Calculated properties

crystal, symmetry, theory, atomic volume [Å^3/atom], experiment
SrBr2·2H2O, No. 15, r2SCAN+rVV10, 14.5, -
NdPt4Ge12, No. 204, r²SCAN, 19.0, -
KTl3O2F4, No. 26, PBE, 17.9, -
TmCuSb2, No. 129, r²SCAN, 22.2, -
ThFe2SiP, No. 123, r²SCAN, 15.6, -
ThPd2, No. 63, r²SCAN, 20.7, -
RbNa2BaH5, No. 123, r²SCAN, 19.4, -
LaRuSi3, No. 107, r²SCAN, 18.1, -
HoNiC, No. 131, r²SCAN, 14.8, -
V2Mo2O11, No. 2, r2SCAN+rVV10, 12.7, -
ThW2O8, No. 82, rev-vdW-DF2, 14.6, -
RbIO3, No. 217, r²SCAN, 18.7, RbIO3 (Pm-3m): volume = 18.47 Å³/atom (diffraction)
UAu2Si2, No. 139, r²SCAN, 18.8, -
Os2Ir2Pt, P3m1, r²SCAN, 14.4, -
ZrP2O7, No. 58, r²SCAN, 15.7, ZrP2O7 (Pbca): volume = 14.01 Å³/atom (diffraction)
NbIrPt, No. 44, r²SCAN, 15.6, -
pyrochlore Lu2Ti2O7, -, r²SCAN, 11.4, -
IrB2, No. 139, r2SCAN+rVV10, 9.3, -
YbNi2B2C, No. 139, r²SCAN, 10.6, -
FeOCl, No. 164, r2SCAN+rVV10, 16.0, FeOCl (Pmmn): volume = 16.47 Å³/atom (diffraction)
Pd2Pt3Ga, No. 8, r²SCAN, 14.9, -
RePt3B, P-3m1, r²SCAN, 13.4, -
MgPdAs, No. 62, PBE, 17.7, -
Sr3CuAl5, No. 189, r²SCAN, 26.7, -